{"formula": "Ti2ZrMoSe8", "sg": "C2/m, no. 12", "case": "biaxial ε_∥ = +1.5%, (100) plane", "xc": "rVV10", "electronic DOS in a window of about ±0.4 eV centered on the Fermi energy [states/eV per atom]": 0.455, "spin polarization near E_F [%]": 26.63, "maximum site-projected spin moment [μB]": 1.353, "energy relative to the unstrained structure [meV per atom]": 2.927, "mean in-plane stress σ_∥ (positive = tensile) [GPa]": 1.364}
{"formula": "AuInSe2", "sg": "I-42d", "xc": "r2SCAN", "E_form [eV/atom]": -0.38}
{"formula": "Yb6O6SeS2", "sg": "P-31m, no. 162", "xc": "r²SCAN50", "remark": "4f levels left out", "computed band gap E_g [eV]": 6.24}
{"formula": "selenium dioxide (SeO2)", "sg": "Fm-3m, no. 225", "xc": "r²SCAN+D3(BJ)", "G_Hill [GPa]": 61.85, "VRH Young's modulus [GPa]": 167.4, "E − E(P1) [meV per atom]": 719.0, "ν_VRH": 0.353, "longitudinal wave speed c_L in a polycrystal [km s⁻¹]": 6.867}
{"formula": "ZnCoCr3AlSe8", "sg": "R3m, no. 160", "xc": "PBEsol+DMFT", "remark": "not the ground state", "maximum dynamically screened moment of a d shell in the paramagnetic state [μB]": 3.254, "highest instantaneous on-site magnetic moment of the d electrons [μB]": 3.451}
{"formula": "Cu3SbTe4", "sg": "I-42m, no. 121", "case": "+3% (001) biaxial strain, out-of-plane dimension fixed", "xc": "HSE06", "computed band gap E_g [eV]": 0.00}
{"formula": "LiRu3C", "sg": "Pm-3m, no. 221", "xc": "PBEsol+SOC", "electronic DOS in a window of about ±0.2 eV centered on the Fermi energy [states/eV per atom]": 1.251}
{"formula": "wurtzite manganese telluride", "xc": "HSE06", "remark": "not the ground state", "magnetic moment [μ_B/atom]": 2.50}
{"formula": "hexagonal potassium bismuthide", "sg": "P63/mmc, no. 194", "case": "at 2 GPa", "xc": "HSE06@PBE", "computed band gap E_g [eV]": 0.81}
{"formula": "Ba2PbS3", "sg": "P-3m1, no. 164", "case": "P-3m1 configuration, 17% heteroatomic pairs", "xc": "PBEsol", "atomic volume [Å³ per atom]": 29.7}
{"formula": "Fe3PtO", "sg": "Pm-3m, no. 221", "case": "all spins aligned parallel", "xc": "PBEsol", "lattice parameter a [Å]": 3.824, "ρ_calc [g/cm3]": 11.25, "⟨d_NN⟩ [Å]": 2.070}
{"formula": "Na3BrI2", "sg": "Cc", "case": "P1 order with 56% unlike pairs", "xc": "MACE-MPA-0 (machine-learned potential)", "transverse acoustic velocity v_T in polycrystalline form [km s⁻¹]": 0.730, "Θ_D (elastic) [K]": 70.93}
{"formula": "Co3Ge2S2", "sg": "R-3m, no. 166", "xc": "HSE06", "computed band gap E_g [eV]": 0.00}
{"formula": "pseudobrookite-type magnesium dititanate", "case": "[010], [100] shear strain component = +1.8%", "xc": "PBEsol", "remark": "doubtful", "electron effective mass [m0]": 1.77}
{"formula": "PtNi2Ga", "sg": "I-4m2, no. 119", "xc": "MS-PBEl", "atomic volume [Å³ per atom]": 12.4}
{"formula": "Cu6SnO8", "sg": "Fm-3m, no. 225", "xc": "PBEsol", "softest optical mode frequency at q = 0 (negative if unstable) [cm-1]": 92.36, "optical reflectivity at a wavelength of 589 nm [%]": 29.25, "RI at 589 nm": 2.670, "Im(ñ) at 589 nm": 1.276, "RI at 193 nm": 1.428, "Im(ñ) at 193 nm": 1.022}
{"formula": "MgCdB4", "sg": "Fmmm, no. 69", "xc": "r2SCAN", "ρ_calc [g/cm3]": 4.828, "⟨d_NN⟩ [Å]": 2.029, "lattice parameter a [Å]": 7.378, "lattice parameter b [Å]": 10.79, "lattice parameter c [Å]": 12.45}
{"formula": "AlInS3", "sg": "R3m, no. 160", "case": "using the AlInSe3 cell parameters", "xc": "HSE06+D3", "remark": "doubtful: two programs disagree under rev-vdW-DF2", "computed band gap E_g [eV]": 2.38}
{"formula": "Zr4Te5S", "sg": "C2/m, no. 12", "case": "biaxial ε_∥ = +3%, (010) plane", "xc": "LDA", "electronic DOS in a window of about ±0.2 eV centered on the Fermi energy [states/eV per atom]": 0.365}
{"formula": "Li2MgI4", "sg": "Cmmm", "xc": "HSE06", "computed band gap E_g [eV]": 4.40}
{"formula": "Hf3Mo2C2N3", "sg": "R3m, no. 160", "case": "at 2.5 GPa", "xc": "HSE06", "computed band gap E_g [eV]": 0.00}
{"formula": "Ti6O", "sg": "P-31m, no. 162", "case": "+2% axial strain in the [0001] direction", "xc": "r2SCAN", "atomic volume [Å³ per atom]": 15.4, "measured": "unstrained Ti6O (P-31m): volume 15.43 Å³/atom (diffraction)"}
{"formula": "PdPt3Se8", "sg": "R-3", "case": "+2.4% biaxial strain in the (0001) plane, other dimensions held", "xc": "PET-OMat-S (machine-learned potential)", "energy relative to the unstrained structure [meV per atom]": 10.66, "mean in-plane stress σ_∥ (positive = tensile) [GPa]": 3.344}
{"formula": "Pt7Al3", "sg": "C2/m, no. 12", "xc": "LDA", "electronic DOS in a window of about ±0.2 eV centered on the Fermi energy [states/eV per atom]": 0.447}
{"formula": "titanium tritelluride (TiTe3)", "sg": "P4/mmm, no. 123", "case": "using the SnTe3 cell parameters", "xc": "revTPSS", "electronic DOS in a window of about ±0.2 eV centered on the Fermi energy [states/eV per atom]": 0.724, "spin polarization near E_F [%]": 59.71, "maximum site-projected spin moment [μB]": 1.661}
{"formula": "NbCrMo4", "sg": "Cmmm", "xc": "HSE06", "remark": "without LO-TO splitting", "highest optical phonon frequency at Γ [cm-1]": 298}
{"formula": "Al4SiO8", "sg": "C2/m", "case": "-3.6% biaxial strain in the (001) plane", "xc": "PBEsol", "electron effective mass [m0]": 0.42}
{"formula": "Ru4Rh3Co", "sg": "Pm, no. 6", "case": "biaxial ε_∥ = +1.6%, (001) plane", "xc": "PBEsol", "distance from Co to its farthest first-shell neighbor [Å]": 2.753, "ε_⊥ (normal to the (001) plane) [%]": -0.981}
{"formula": "NiTe", "sg": "I4/m", "xc": "PBEsol", "compression modulus [GPa]": 88, "measured": "NiTe (P63/mmc): bulk modulus 103 GPa"}
{"formula": "Sb2PTe3", "sg": "Cm, no. 8", "case": "+1% strain along [001], no Poisson relaxation", "xc": "r²SCAN+D3(BJ)", "⟨d_NN⟩ [Å]": 2.776, "minimum first-shell distance around P [Å]": 2.529, "distance from P to its farthest first-shell neighbor [Å]": 3.135}
{"formula": "BeCdZn2TeSe3", "sg": "Pm, no. 6", "xc": "HSE06", "Be-site bond length averaged over the 4 nearest neighbours [Å]": 2.395}
{"formula": "Sc2Cu9Ga", "sg": "P4/mmm, no. 123", "case": "using the Sc2Co9Ga cell parameters", "xc": "HISS", "computed band gap E_g [eV]": 0.00}